Relaxed structures from a DFT study of Er on C's site in Si2CN4 (Aea2)

They can include metastable forms and reference structures, such as a clean host or a free molecule. Learned potentials proposed many of the starting structures, and made any amorphous part.

A periodic cell (C11ErN48Si24, charge -1), relaxed in r2SCAN with forces of up to 0.24 eV/Å left:
84
Lattice="10.9346 0 0 5.4673 -6.963 -7.2743 5.4673 6.963 -7.2743" pbc="T T T"
C 16.399 -0.007 -14.33
Er 10.92 0.029 -12.693
N 13.145 1.114 -11.972
N 19.638 -1.117 -11.95
C 13.681 0.014 -11.914
C 19.114 -0.013 -11.89
N 14.1 -1.107 -11.811
N 18.717 1.118 -11.787
Si 7.659 -4.121 -9.702
Si 13.185 -4.128 -9.712
Si 10.429 -2.884 -9.728
Si 15.899 -2.824 -9.709
Si 16.888 2.844 -9.703
Si 11.434 2.866 -9.732
Si 8.681 4.135 -9.709
Si 14.193 4.133 -9.699
N 10.848 -1.218 -9.602
N 16.317 -1.19 -9.552
C 10.939 -0.011 -9.576
N 11.028 1.196 -9.62
C 16.386 0.014 -9.546
N 16.451 1.217 -9.509
N 8.913 -3.172 -8.963
N 14.369 -3.128 -8.959
N 7.485 3.147 -8.961
N 12.948 3.168 -8.967
N 10.204 3.778 -8.951
N 11.657 -3.802 -8.948
N 17.103 -3.758 -8.943
N 15.692 3.797 -8.942
Si 11.487 -4.152 -7.274
Si 8.729 -2.824 -7.286
Si 14.184 -2.759 -7.28
Si 7.672 2.757 -7.288
Si 13.131 2.82 -7.289
Si 10.376 4.136 -7.28
Si 5.864 -4.115 -7.231
Si 15.989 4.123 -7.22
N 13.475 -1.22 -7.108
C 8.36 0.008 -7.104
C 13.5 -0.013 -7.094
N 8.374 1.214 -7.149
N 11.073 -5.773 -7.01
N 8.386 -1.193 -7.014
N 13.487 1.19 -7.031
N 10.79 5.759 -7.034
N 5.158 -5.472 -6.753
N 5.749 5.465 -6.681
N 7.489 -3.744 -6.558
N 15.739 -2.793 -6.57
N 6.118 2.791 -6.576
N 14.364 3.746 -6.557
N 13.011 -3.824 -6.531
N 10.257 -3.181 -6.539
N 11.602 3.167 -6.541
N 8.85 3.816 -6.537
Si 13.098 -4.16 -4.856
Si 7.592 -4.114 -4.905
Si 10.363 -2.82 -4.859
Si 4.874 -2.726 -4.866
Si 6.053 2.734 -4.87
Si 11.492 2.819 -4.857
Si 14.266 4.114 -4.902
Si 8.761 4.165 -4.864
N 10.602 -1.162 -4.602
C 10.929 0 -4.619
N 11.254 1.162 -4.589
C 5.475 0.001 -4.393
N 5.048 -1.125 -4.342
N 5.903 1.127 -4.348
N 6.129 -3.67 -4.111
N 11.608 -3.734 -4.107
N 3.405 -3.253 -4.102
N 8.872 -3.274 -4.103
N 7.517 3.273 -4.102
N 12.982 3.277 -4.106
N 4.788 3.653 -4.105
N 10.247 3.736 -4.109
N 8.279 -1.2 -2.26
C 8.227 0.008 -2.261
N 2.609 1.204 -2.265
N 2.821 -1.201 -2.208
C 2.702 0 -2.249
N 8.145 1.213 -2.241

A periodic cell (C11ErN48Si24, charge +1), relaxed in r2SCAN with forces of up to 0.26 eV/Å left:
84
Lattice="10.9346 0 0 5.4673 -6.963 -7.2743 5.4673 6.963 -7.2743" pbc="T T T"
C 16.371 0.051 -14.278
N 19 1.229 -11.912
N 13.868 -1.226 -11.812
C 13.681 -0.038 -11.771
C 19.116 0.034 -11.841
N 19.222 -1.16 -11.703
N 13.508 1.152 -11.653
Si 7.678 -4.143 -9.686
Si 13.053 -4.072 -9.658
Si 8.734 4.097 -9.673
Si 14.255 4.222 -9.675
Si 15.901 -2.901 -9.636
Si 10.333 -2.725 -9.637
Si 16.926 2.784 -9.631
Si 11.508 2.878 -9.628
N 16.342 -1.259 -9.382
N 10.611 -1.08 -9.375
C 16.395 -0.046 -9.389
C 10.908 0.089 -9.35
N 16.444 1.171 -9.348
N 11.2 1.258 -9.257
N 17.051 -4.041 -8.936
N 11.574 -3.66 -8.895
N 8.823 -3.159 -8.887
N 14.354 -3.218 -8.917
N 7.537 3.112 -8.911
N 13.029 3.328 -8.896
N 10.262 3.862 -8.922
N 15.833 3.998 -8.926
N 16.459 -6.326 -7.497
Si 5.924 -4.627 -7.251
Si 11.42 -4.075 -7.236
Si 8.593 -2.882 -7.196
Si 14.24 -2.836 -7.234
Si 7.639 2.813 -7.207
Si 13.238 2.907 -7.229
Si 10.415 4.178 -7.23
Si 15.956 4.54 -7.163
N 5.522 6.165 -7.12
N 11.071 -5.717 -7.007
N 14.044 -1.141 -7.016
C 13.834 0.056 -7.041
N 13.633 1.255 -7.02
N 10.729 5.819 -6.96
N 8.141 -1.264 -6.885
C 8.01 -0.058 -6.933
N 7.865 1.145 -6.916
N 7.469 -4.029 -6.498
N 12.923 -3.678 -6.483
N 15.703 -3.446 -6.501
N 10.17 -3.149 -6.484
N 11.677 3.227 -6.509
N 6.16 3.37 -6.477
N 8.923 3.728 -6.48
N 14.401 3.968 -6.492
Si 4.963 -2.876 -4.874
Si 11.491 2.855 -4.853
Si 7.66 -4.22 -4.79
Si 13.13 -4.115 -4.83
Si 10.384 -2.861 -4.818
Si 5.946 2.862 -4.838
Si 8.73 4.109 -4.807
Si 14.195 4.222 -4.803
N 5.322 -1.207 -4.734
C 5.431 0.002 -4.735
C 10.979 -0.022 -4.699
N 5.531 1.21 -4.689
N 11.146 1.166 -4.672
N 10.847 -1.219 -4.472
N 3.433 -3.163 -4.076
N 8.871 -3.17 -4.064
N 7.481 3.164 -4.066
N 12.986 3.189 -4.081
N 10.245 3.722 -4.051
N 6.164 -3.791 -4.038
N 11.609 -3.81 -4.048
N 4.757 3.837 -4.033
N 2.761 1.176 -2.308
N 2.663 -1.234 -2.151
N 8.734 -1.01 -2.226
C 2.834 -0.018 -2.25
C 8.186 0.093 -2.18
N 7.747 1.197 -2.103
Er 11.15 -0.555 -1.978

A periodic cell (C11ErN48Si24, charge +3), relaxed in r2SCAN with forces of up to 0.30 eV/Å left:
84
Lattice="10.9346 0 0 5.4673 -6.963 -7.2743 5.4673 6.963 -7.2743" pbc="T T T"
C 16.433 -0.004 -14.288
N 10.851 -0.062 -14.014
C 19.094 0.032 -11.974
N 19.218 1.258 -11.986
N 13.973 -1.221 -11.9
N 19.304 -1.147 -11.88
C 13.616 -0.088 -11.894
Er 10.707 0.705 -11.878
N 13.104 1.037 -11.816
Si 16.962 2.738 -9.771
Si 14.182 4.133 -9.762
Si 7.682 -4.173 -9.733
Si 13.15 -4.164 -9.719
Si 10.393 -2.855 -9.7
Si 15.886 -2.867 -9.745
Si 11.434 2.892 -9.675
Si 8.693 4.177 -9.719
N 16.36 -1.26 -9.524
N 10.798 -1.18 -9.473
C 16.436 -0.06 -9.522
N 16.518 1.147 -9.474
N 10.976 1.228 -9.449
C 10.906 0.012 -9.347
N 17.079 -3.874 -8.996
N 11.621 -3.803 -8.983
N 8.866 -3.153 -8.981
N 14.356 -3.157 -9.001
N 7.528 3.107 -9.001
N 12.959 3.192 -8.98
N 15.717 3.733 -9.013
N 10.228 3.855 -8.973
Si 15.793 3.79 -7.357
Si 5.992 -4.175 -7.328
Si 11.472 -4.154 -7.303
Si 8.709 -2.849 -7.29
Si 14.215 -2.782 -7.335
Si 7.692 2.766 -7.321
Si 13.092 2.817 -7.309
Si 10.387 4.169 -7.282
C 13.76 0.043 -7.069
N 13.589 1.24 -7.052
N 11.192 -5.784 -6.978
N 8.293 -1.247 -6.972
N 13.952 -1.144 -7.037
C 8.118 -0.055 -7.015
N 7.937 1.14 -7.001
N 10.757 5.773 -6.959
N 5.607 -5.805 -6.71
N 7.51 -3.886 -6.557
N 12.981 -3.719 -6.577
N 10.232 -3.205 -6.571
N 15.709 -3.218 -6.56
N 11.595 3.151 -6.565
N 8.879 3.746 -6.557
N 14.324 3.841 -6.557
N 6.17 3.206 -6.535
Si 7.641 -4.218 -4.879
Si 13.143 -4.061 -4.917
Si 10.384 -2.871 -4.897
Si 4.925 -2.77 -4.9
Si 11.473 2.739 -4.893
Si 8.765 4.055 -4.88
Si 14.182 4.131 -4.856
Si 5.989 2.819 -4.839
C 5.495 0.006 -4.653
N 11.209 1.098 -4.65
N 10.694 -1.256 -4.56
N 5.448 -1.203 -4.625
C 10.949 -0.078 -4.631
N 5.545 1.211 -4.633
N 11.622 -3.851 -4.163
N 6.062 -3.894 -4.142
N 8.878 -3.31 -4.132
N 3.414 -3.114 -4.135
N 7.501 3.177 -4.122
N 12.976 3.178 -4.135
N 10.254 3.688 -4.132
N 4.783 3.85 -4.131
N 8.38 -1.209 -2.276
C 8.229 -0.012 -2.253
C 2.711 -0.008 -2.196
N 2.671 1.195 -2.206
N 8.073 1.181 -2.174
N 2.755 -1.212 -2.118

A periodic cell (C11ErN48Si24, atomic moments summing to 0.6 μB), relaxed in r2SCAN with forces of up to 0.37 eV/Å left:
84
Lattice="10.9346 0 0 5.4673 -6.963 -7.2743 5.4673 6.963 -7.2743" pbc="T T T"
C 16.399 -0.004 -14.321
Er 10.925 0.008 -12.604
N 13.135 1.096 -11.953
N 19.653 -1.096 -11.943
C 13.68 -0.002 -11.905
C 19.114 0.005 -11.894
N 14.067 -1.133 -11.816
N 18.738 1.139 -11.803
Si 7.673 -4.13 -9.709
Si 13.174 -4.136 -9.71
Si 10.425 -2.87 -9.721
Si 15.899 -2.832 -9.706
Si 16.891 2.839 -9.703
Si 11.435 2.861 -9.724
Si 8.688 4.139 -9.708
Si 14.181 4.135 -9.71
N 10.858 -1.212 -9.589
N 11.008 1.201 -9.603
N 16.323 -1.201 -9.515
C 10.933 -0.005 -9.55
C 16.395 0.005 -9.521
N 16.467 1.21 -9.49
N 11.645 -3.803 -8.953
N 17.098 -3.801 -8.953
N 8.904 -3.158 -8.967
N 14.368 -3.144 -8.959
N 7.486 3.156 -8.96
N 12.954 3.157 -8.969
N 10.213 3.788 -8.954
N 15.692 3.813 -8.953
Si 5.9 -4.155 -7.26
Si 11.467 -4.151 -7.277
Si 8.717 -2.824 -7.286
Si 14.183 -2.78 -7.283
Si 7.672 2.784 -7.287
Si 13.143 2.825 -7.288
Si 10.393 4.142 -7.281
Si 15.955 4.164 -7.259
N 13.596 -1.204 -7.064
C 8.275 -0.003 -7.069
C 13.583 0.003 -7.065
N 8.25 1.203 -7.086
N 11.054 -5.767 -7.001
N 8.323 -1.207 -7.002
N 13.544 1.208 -7.015
N 10.809 5.76 -7.021
N 5.201 -5.576 -6.788
N 5.712 5.588 -6.783
N 7.494 -3.79 -6.564
N 15.73 -2.944 -6.554
N 6.128 2.953 -6.554
N 14.362 3.794 -6.563
N 12.992 -3.814 -6.534
N 10.247 -3.166 -6.544
N 11.613 3.16 -6.544
N 8.868 3.81 -6.536
Si 7.605 -4.132 -4.9
Si 13.084 -4.137 -4.857
Si 4.88 -2.755 -4.86
Si 10.358 -2.812 -4.863
Si 6.044 2.761 -4.861
Si 11.499 2.81 -4.862
Si 8.776 4.14 -4.86
Si 14.251 4.133 -4.897
N 10.598 -1.161 -4.591
C 10.929 -0.001 -4.614
N 11.259 1.16 -4.586
C 5.468 0.002 -4.47
N 5.083 -1.139 -4.427
N 5.853 1.142 -4.428
N 6.121 -3.718 -4.121
N 11.597 -3.736 -4.105
N 8.868 -3.275 -4.109
N 3.402 -3.249 -4.101
N 7.519 3.261 -4.101
N 12.987 3.276 -4.108
N 4.8 3.716 -4.118
N 10.26 3.734 -4.106
N 8.26 -1.207 -2.261
C 2.729 0.004 -2.256
C 8.201 0 -2.264
N 2.646 1.209 -2.262
N 2.837 -1.197 -2.217
N 8.117 1.204 -2.237

A periodic cell (C11ErN48Si24, charge +2, atomic moments summing to 0.6 μB), relaxed in r2SCAN with forces of up to 0.21 eV/Å left:
84
Lattice="10.9346 0 0 5.4673 -6.963 -7.2743 5.4673 6.963 -7.2743" pbc="T T T"
C 16.371 0.049 -14.277
N 19.004 1.234 -11.922
N 13.863 -1.23 -11.829
C 13.685 -0.041 -11.775
C 19.108 0.039 -11.837
N 19.206 -1.156 -11.694
N 13.511 1.149 -11.655
Si 7.676 -4.145 -9.686
Si 13.06 -4.064 -9.659
Si 8.737 4.079 -9.667
Si 14.245 4.219 -9.684
Si 15.892 -2.888 -9.644
Si 10.339 -2.722 -9.636
Si 16.934 2.76 -9.642
Si 11.505 2.872 -9.63
N 16.351 -1.262 -9.376
N 10.61 -1.082 -9.361
C 16.39 -0.05 -9.389
N 16.425 1.168 -9.351
C 10.91 0.087 -9.342
N 11.203 1.257 -9.253
N 17.046 -4.028 -8.928
N 11.578 -3.67 -8.903
N 8.826 -3.175 -8.892
N 14.354 -3.205 -8.914
N 7.536 3.091 -8.913
N 13.027 3.332 -8.898
N 10.265 3.859 -8.921
N 15.838 3.991 -8.931
N 16.542 -6.419 -7.527
Si 5.94 -4.509 -7.238
Si 11.424 -4.082 -7.242
Si 8.606 -2.878 -7.205
Si 14.225 -2.81 -7.236
Si 7.654 2.798 -7.211
Si 13.235 2.915 -7.232
Si 10.415 4.179 -7.231
Si 15.944 4.472 -7.179
N 5.406 6.233 -7.068
N 11.085 -5.721 -7.007
N 14.051 -1.121 -7.014
C 13.848 0.077 -7.036
N 13.658 1.277 -7.008
N 10.714 5.819 -6.957
N 8.133 -1.274 -6.886
C 7.997 -0.068 -6.931
N 7.844 1.134 -6.908
N 7.473 -4.028 -6.496
N 12.922 -3.666 -6.486
N 15.695 -3.426 -6.494
N 10.172 -3.156 -6.489
N 11.683 3.233 -6.508
N 6.177 3.393 -6.477
N 8.927 3.716 -6.481
N 14.404 3.999 -6.498
Si 4.958 -2.858 -4.854
Si 11.496 2.86 -4.855
Si 7.662 -4.226 -4.778
Si 13.132 -4.111 -4.836
Si 10.385 -2.868 -4.828
Si 5.948 2.869 -4.831
Si 8.734 4.105 -4.81
Si 14.196 4.235 -4.792
N 5.324 -1.195 -4.737
C 5.428 0.014 -4.74
C 10.976 -0.021 -4.715
N 5.522 1.223 -4.7
N 11.146 1.166 -4.671
N 10.846 -1.22 -4.478
N 3.428 -3.157 -4.073
N 8.873 -3.168 -4.068
N 7.484 3.16 -4.067
N 12.995 3.18 -4.081
N 10.249 3.722 -4.052
N 6.163 -3.788 -4.041
N 11.612 -3.804 -4.048
N 4.763 3.851 -4.037
N 2.686 1.148 -2.267
N 8.774 -1.01 -2.218
C 2.804 -0.042 -2.22
C 8.215 0.094 -2.18
N 2.623 -1.262 -2.122
Er 11.163 -0.648 -2.065
N 7.798 1.204 -2.092

A periodic cell (C11ErN48Si24, charge -3), relaxed in r2SCAN with forces of up to 0.24 eV/Å left:
84
Lattice="10.9346 0 0 5.4673 -6.963 -7.2743 5.4673 6.963 -7.2743" pbc="T T T"
C 17.194 -0.093 -13.635
C 18.472 -0.087 -12.566
Er 10.33 0.167 -12.645
N 19.134 -1.185 -12.245
N 18.965 1.059 -12.085
N 13.005 1.096 -11.959
C 13.555 0.004 -11.915
N 14.041 -1.091 -11.791
Si 13.154 -4.154 -9.727
Si 7.676 -4.117 -9.697
Si 10.425 -2.852 -9.715
Si 15.895 -2.851 -9.737
Si 16.97 2.819 -9.675
Si 11.428 2.93 -9.71
Si 14.235 4.08 -9.703
Si 8.737 4.161 -9.697
N 10.824 -1.165 -9.551
N 16.212 -1.192 -9.578
C 10.897 0.046 -9.561
N 10.957 1.259 -9.62
C 16.416 -0.007 -9.517
N 16.603 1.181 -9.406
N 14.392 -3.219 -8.981
N 8.912 -3.148 -8.955
N 12.969 3.142 -8.973
N 11.637 -3.836 -8.944
N 17.127 -3.713 -8.944
N 7.563 3.156 -8.937
N 15.745 3.78 -8.947
N 10.272 3.918 -8.907
N 13.458 -1.237 -7.375
Si 8.777 -2.836 -7.268
Si 14.196 -2.765 -7.324
Si 7.747 2.835 -7.253
Si 13.125 2.764 -7.295
Si 11.543 -4.3 -7.235
Si 5.879 -4.037 -7.231
C 13.498 -0.046 -7.235
Si 15.941 4.174 -7.207
Si 10.525 4.303 -7.185
N 13.503 1.142 -7.065
N 8.531 -1.167 -7.018
C 8.417 0.036 -7.046
N 8.342 1.242 -7.021
N 11.352 -5.895 -6.845
N 5.135 -5.373 -6.766
N 11.188 5.709 -6.657
N 15.751 -2.699 -6.582
N 6.185 2.959 -6.567
N 11.582 3.018 -6.564
N 14.386 3.615 -6.567
N 5.441 5.599 -6.597
N 7.49 -3.694 -6.536
N 13.03 -3.719 -6.533
N 10.268 -3.306 -6.53
N 8.918 3.91 -6.535
Si 14.144 4.184 -4.967
Si 13.165 -4.26 -4.907
Si 7.573 -4.14 -4.895
Si 10.415 -2.943 -4.857
Si 4.87 -2.685 -4.866
Si 11.487 2.74 -4.869
Si 6 2.861 -4.874
Si 8.773 4.2 -4.86
N 10.675 -1.272 -4.626
C 10.934 -0.092 -4.608
N 11.187 1.089 -4.54
C 5.394 0.082 -4.43
N 5.747 1.233 -4.432
N 5.039 -1.07 -4.342
N 11.666 -3.829 -4.088
N 6.142 -3.601 -4.096
N 8.911 -3.366 -4.094
N 3.431 -3.266 -4.089
N 12.982 3.17 -4.11
N 7.499 3.304 -4.105
N 10.25 3.696 -4.122
N 4.735 3.789 -4.114
N 8.344 -1.239 -2.314
C 8.219 -0.036 -2.32
N 8.076 1.162 -2.33
N 2.761 -1.193 -2.246
C 2.687 0.012 -2.207
N 2.612 1.216 -2.146

A periodic cell (C11ErN48Si24, charge -2, atomic moments summing to 0.7 μB), relaxed in r2SCAN with forces of up to 0.18 eV/Å left:
84
Lattice="10.9346 0 0 5.4673 -6.963 -7.2743 5.4673 6.963 -7.2743" pbc="T T T"
C 17.208 -0.094 -13.622
C 18.488 -0.067 -12.556
Er 10.301 0.16 -12.535
N 19.174 -1.144 -12.193
N 18.995 1.09 -12.117
N 12.982 1.071 -11.955
C 13.547 -0.016 -11.913
N 14.029 -1.11 -11.792
Si 13.143 -4.164 -9.734
Si 7.687 -4.125 -9.711
Si 15.89 -2.858 -9.738
Si 10.422 -2.841 -9.711
Si 16.967 2.818 -9.673
Si 11.435 2.921 -9.696
Si 14.23 4.082 -9.713
Si 8.742 4.159 -9.69
N 10.944 1.26 -9.597
N 10.835 -1.163 -9.527
N 16.229 -1.204 -9.549
C 10.899 0.048 -9.529
C 16.413 -0.013 -9.503
N 16.584 1.179 -9.401
N 11.624 -3.845 -8.953
N 17.122 -3.753 -8.956
N 14.385 -3.231 -8.984
N 8.902 -3.14 -8.962
N 12.984 3.128 -8.973
N 15.753 3.814 -8.958
N 7.563 3.153 -8.936
N 10.284 3.927 -8.909
Si 5.914 -4.074 -7.266
Si 8.763 -2.842 -7.271
Si 14.19 -2.785 -7.331
N 13.609 -1.202 -7.33
Si 7.739 2.846 -7.251
Si 13.147 2.779 -7.288
Si 11.526 -4.306 -7.241
C 13.604 -0.012 -7.186
Si 15.927 4.24 -7.24
Si 10.539 4.302 -7.183
N 8.474 -1.181 -7
C 8.348 0.023 -7.02
N 8.245 1.227 -6.984
N 13.578 1.176 -7.01
N 11.36 -5.902 -6.839
N 16.047 -5.451 -6.826
N 5.393 5.725 -6.656
N 15.74 -2.871 -6.564
N 11.595 3.01 -6.569
N 6.181 3.078 -6.563
N 14.384 3.692 -6.576
N 11.22 5.695 -6.626
N 7.491 -3.755 -6.546
N 13.002 -3.696 -6.538
N 10.253 -3.309 -6.536
N 8.93 3.9 -6.537
Si 14.128 4.202 -4.957
Si 7.583 -4.165 -4.887
Si 13.152 -4.231 -4.909
Si 10.412 -2.945 -4.864
Si 4.879 -2.708 -4.854
Si 11.487 2.729 -4.875
Si 5.987 2.885 -4.879
Si 8.777 4.18 -4.861
N 10.676 -1.277 -4.631
C 10.939 -0.099 -4.612
C 5.384 0.091 -4.505
N 11.196 1.081 -4.541
N 5.689 1.256 -4.492
N 5.069 -1.074 -4.443
N 11.658 -3.835 -4.088
N 6.135 -3.646 -4.099
N 8.909 -3.373 -4.1
N 3.43 -3.255 -4.086
N 12.983 3.172 -4.118
N 7.494 3.29 -4.111
N 10.253 3.689 -4.121
N 4.741 3.848 -4.128
N 8.319 -1.248 -2.321
C 8.196 -0.045 -2.329
N 8.055 1.153 -2.339
N 2.778 -1.192 -2.242
C 2.705 0.012 -2.21
N 2.625 1.216 -2.148

A periodic cell (C11ErN48Si24, charge -5), relaxed in r2SCAN:
84
Lattice="10.9346 0 0 5.4673 -6.963 -7.2743 5.4673 6.963 -7.2743" pbc="T T T"
C 16.387 0.049 -14.303
N 19.415 -1.234 -11.95
C 19.198 -0.055 -11.948
C 13.687 0.042 -11.881
N 18.931 1.114 -11.852
N 13.541 1.241 -11.868
N 13.876 -1.153 -11.809
Si 8.61 4.264 -9.759
Si 13.176 -4.3 -9.662
Si 7.62 -4.212 -9.705
Si 10.425 -2.852 -9.709
Si 15.859 -2.829 -9.7
Si 16.96 2.774 -9.69
Si 11.42 2.908 -9.704
Si 14.202 4.226 -9.651
N 10.677 -1.157 -9.523
N 15.997 -1.14 -9.543
C 10.846 0.042 -9.541
C 16.431 -0.021 -9.484
N 11 1.244 -9.506
N 16.863 1.099 -9.373
N 10.183 3.894 -8.956
N 11.677 -3.715 -8.919
N 17.152 -3.581 -8.903
N 8.946 -3.309 -8.933
N 14.38 -3.228 -8.936
N 7.524 3.198 -8.932
N 12.942 3.167 -8.95
N 15.676 3.58 -8.936
Si 11.496 -4.093 -7.257
Si 8.806 -2.808 -7.279
Si 14.203 -2.813 -7.283
Si 7.712 2.812 -7.272
Si 13.101 2.802 -7.286
Si 10.389 4.182 -7.262
Si 5.97 -4.011 -7.191
N 13.5 -1.262 -7.166
N 8.445 -1.148 -7.239
C 8.411 0.053 -7.172
Si 15.955 4.049 -7.25
C 13.461 -0.058 -7.134
N 13.39 1.141 -7.069
N 8.391 1.257 -7.093
N 11.026 -5.713 -6.997
N 10.783 5.812 -6.959
N 5.566 5.506 -6.884
N 5.446 -5.462 -6.763
N 13.033 -3.837 -6.51
N 7.551 -3.617 -6.477
N 10.326 -3.078 -6.483
N 15.748 -2.792 -6.531
N 6.174 2.851 -6.535
N 11.589 3.169 -6.513
N 14.382 3.617 -6.518
N 8.868 3.857 -6.507
Si 14.265 4.085 -4.889
Si 13.155 -4.217 -4.843
Si 7.709 -4.058 -4.836
Si 4.917 -2.77 -4.825
Si 10.503 -2.699 -4.752
Si 11.494 2.721 -4.808
Si 6.05 2.752 -4.838
Si 8.73 4.157 -4.818
N 11.239 1.114 -4.521
N 5.607 1.167 -4.457
N 11.058 -1.203 -4.36
C 5.394 -0.011 -4.398
N 5.132 -1.181 -4.277
N 11.63 -3.906 -4.109
N 6.184 -3.695 -4.09
N 3.45 -3.288 -4.099
N 8.946 -3.128 -4.076
C 11.61 -0.055 -4.056
N 7.537 3.169 -4.077
N 13.005 3.238 -4.095
N 4.823 3.728 -4.098
N 10.255 3.75 -4.101
C 12.849 -0.062 -2.919
N 2.436 -1.212 -2.599
N 2.181 1.08 -2.274
N 7.821 1.052 -2.203
N 8.291 -1.183 -2.14
C 8.699 0.074 -1.918
Er 10.967 0.087 -0.966

A periodic cell (C11ErN48Si24, charge -5, atomic moments summing to 1.2 μB), relaxed in r2SCAN with forces of up to 0.13 eV/Å left:
84
Lattice="10.9346 0 0 5.4673 -6.963 -7.2743 5.4673 6.963 -7.2743" pbc="T T T"
C 16.341 0.059 -14.298
N 19.472 -1.191 -12.023
C 19.229 -0.018 -11.99
N 18.955 1.148 -11.88
N 13.831 -1.124 -11.823
C 13.673 0.076 -11.845
N 13.557 1.281 -11.779
Si 13.143 -4.265 -9.671
Si 7.618 -4.21 -9.73
Si 10.402 -2.83 -9.705
Si 15.846 -2.836 -9.693
Si 16.969 2.714 -9.701
Si 11.394 2.953 -9.692
Si 8.532 4.306 -9.733
Si 14.286 4.226 -9.637
N 10.684 -1.131 -9.514
N 15.859 -1.144 -9.456
C 16.383 -0.059 -9.473
C 10.868 0.069 -9.524
N 11.047 1.27 -9.487
N 16.902 1.027 -9.439
N 10.146 3.92 -8.955
N 11.654 -3.725 -8.922
N 17.161 -3.546 -8.907
N 8.933 -3.285 -8.932
N 14.372 -3.303 -8.926
N 7.521 3.128 -8.927
N 12.91 3.337 -8.941
N 15.667 3.471 -8.913
Si 8.763 -2.822 -7.275
Si 14.192 -2.836 -7.28
Si 7.707 2.765 -7.264
Si 13.075 2.832 -7.296
Si 10.351 4.186 -7.259
Si 5.961 -4.107 -7.236
Si 11.452 -4.077 -7.245
N 8.358 -1.171 -7.19
N 13.586 -1.245 -7.178
C 13.479 -0.044 -7.209
N 13.349 1.153 -7.24
Si 15.983 3.948 -7.225
C 8.399 0.031 -7.14
N 8.446 1.235 -7.072
N 10.998 -5.704 -7.008
N 5.451 -5.603 -6.963
N 10.747 5.822 -6.957
N 5.689 5.369 -6.852
N 12.991 -3.82 -6.512
N 7.528 -3.673 -6.473
N 10.285 -3.072 -6.48
N 15.725 -2.915 -6.524
N 6.159 2.714 -6.517
N 11.571 3.196 -6.519
N 14.383 3.595 -6.515
N 8.834 3.85 -6.5
Si 14.26 4.108 -4.895
Si 13.121 -4.189 -4.837
Si 7.698 -4.032 -4.816
Si 4.876 -2.782 -4.831
Si 10.52 -2.632 -4.758
Si 6.034 2.735 -4.816
Si 11.478 2.739 -4.799
Si 8.714 4.185 -4.82
N 11.214 1.163 -4.465
N 5.102 -1.167 -4.361
N 11.125 -1.175 -4.421
C 5.382 0.003 -4.367
N 5.646 1.173 -4.292
N 11.586 -3.915 -4.111
N 6.159 -3.677 -4.084
N 3.401 -3.244 -4.09
N 8.915 -3.034 -4.071
N 7.528 3.176 -4.07
N 12.981 3.315 -4.103
N 4.815 3.736 -4.096
N 10.238 3.803 -4.105
C 11.69 -0.018 -4.021
C 12.818 -0.033 -3.001
N 2.265 -1.228 -2.437
N 2.245 1.102 -2.319
N 7.791 1.025 -2.218
N 8.927 -1.091 -1.96
C 8.737 0.181 -2.023
Er 11.171 -0.17 -1.069

A periodic cell (C11ErN48Si24, charge -4, atomic moments summing to 0.5 μB), relaxed in r2SCAN with forces of up to 0.52 eV/Å left:
84
Lattice="10.9346 0 0 5.4673 -6.963 -7.2743 5.4673 6.963 -7.2743" pbc="T T T"
C 17.281 -0.095 -13.562
C 18.437 -0.087 -12.59
Er 10.261 0.154 -12.646
N 19.155 -1.183 -12.181
N 18.99 1.076 -12.079
N 13.033 1.1 -11.95
C 13.568 0.003 -11.914
N 14.041 -1.098 -11.789
Si 13.148 -4.16 -9.726
Si 7.675 -4.121 -9.703
Si 10.424 -2.863 -9.717
Si 15.89 -2.85 -9.74
Si 16.972 2.821 -9.686
Si 11.423 2.921 -9.709
Si 14.229 4.069 -9.699
Si 8.74 4.154 -9.696
N 16.192 -1.189 -9.565
C 10.899 0.034 -9.551
N 10.965 1.247 -9.609
N 10.824 -1.176 -9.534
C 16.41 -0.006 -9.524
N 16.6 1.181 -9.417
N 17.13 -3.701 -8.952
N 8.911 -3.158 -8.955
N 14.394 -3.236 -8.98
N 12.966 3.128 -8.97
N 15.74 3.768 -8.95
N 11.634 -3.845 -8.944
N 7.558 3.16 -8.933
N 10.27 3.907 -8.908
N 13.487 -1.228 -7.424
Si 8.775 -2.839 -7.272
Si 14.189 -2.772 -7.325
Si 7.748 2.839 -7.252
Si 13.123 2.764 -7.284
Si 11.536 -4.33 -7.214
Si 5.884 -4.04 -7.242
C 13.515 -0.042 -7.249
Si 15.932 4.163 -7.208
Si 10.554 4.331 -7.178
C 8.403 0.035 -7.06
N 8.5 -1.169 -7.032
N 13.514 1.141 -7.046
N 8.34 1.241 -7.032
N 5.168 -5.394 -6.807
N 11.323 -5.874 -6.744
N 11.246 5.695 -6.669
N 15.745 -2.712 -6.58
N 6.183 2.946 -6.566
N 11.574 2.991 -6.566
N 14.379 3.616 -6.558
N 5.454 5.587 -6.617
N 7.49 -3.695 -6.532
N 13.017 -3.691 -6.527
N 10.267 -3.276 -6.541
N 8.92 3.905 -6.538
Si 14.131 4.207 -4.953
Si 13.162 -4.277 -4.908
Si 7.573 -4.142 -4.893
Si 10.409 -2.939 -4.866
Si 4.861 -2.694 -4.864
Si 11.49 2.735 -4.872
Si 6.004 2.858 -4.872
Si 8.782 4.197 -4.867
N 10.641 -1.264 -4.625
C 10.909 -0.087 -4.599
N 11.166 1.091 -4.521
C 5.408 0.075 -4.431
N 5.759 1.226 -4.428
N 5.055 -1.077 -4.349
N 11.662 -3.8 -4.087
N 6.136 -3.612 -4.098
N 8.906 -3.363 -4.094
N 3.424 -3.253 -4.089
N 12.987 3.134 -4.115
N 7.505 3.299 -4.107
N 10.255 3.692 -4.122
N 4.739 3.777 -4.115
N 8.337 -1.249 -2.309
C 8.213 -0.046 -2.316
N 8.073 1.153 -2.339
N 2.771 -1.196 -2.237
C 2.688 0.008 -2.196
N 2.602 1.21 -2.136
